Formula & Space group & Case & Theory & Remark & Theoretical E$_{gap}$ [eV] & lab value \\
\hline
1T-ZrTe$_2$ & P-3m1 & - & hybrid DFT (HSE06) & - & 0.00 & - \\
CaLuAgS$_3$ & C2/m & - & DFT-PBEsol & - & 0.54 & - \\
Na$_5$BaPbBi & R3m & - & hybrid DFT (HSE06) & - & 0.00 & - \\
LiPrHoAl & F-43m & - & DFT (r2SCAN) & 4f levels left out & 0.00 & - \\
CuAlSeS & I212121 & - & DFT (r2SCAN) & - & 1.82 & - \\
Ca$_2$MgP$_2$ & Pnma & start: r²SCAN & GW (G₀W₀@r2SCAN) & - & 2.52 & - \\
AlSbO$_3$ & R-3 & - & DFT (r2SCAN) & - & 3.44 & - \\
half-Heusler TiIrSb & F-43m & - & hybrid DFT (HSE06) & - & 1.70 & optical gap 2.4 eV (diffuse reflectance) \\
AgWSbO6 & Ima2 & - & hybrid DFT (HSE06) & - & 3.63 & - \\
YBr$_4$O(ClO$_2$) & P-1 & - & r2SCAN+rVV10 & - & 1.92 & - \\
Rb2TiAs2 & Ibam & - & hybrid DFT (HSE06) & - & 0.92 & - \\
NaMgF$_3$ & Pm-3m & - & hybrid DFT (HSE06) & - & 8.27 & - \\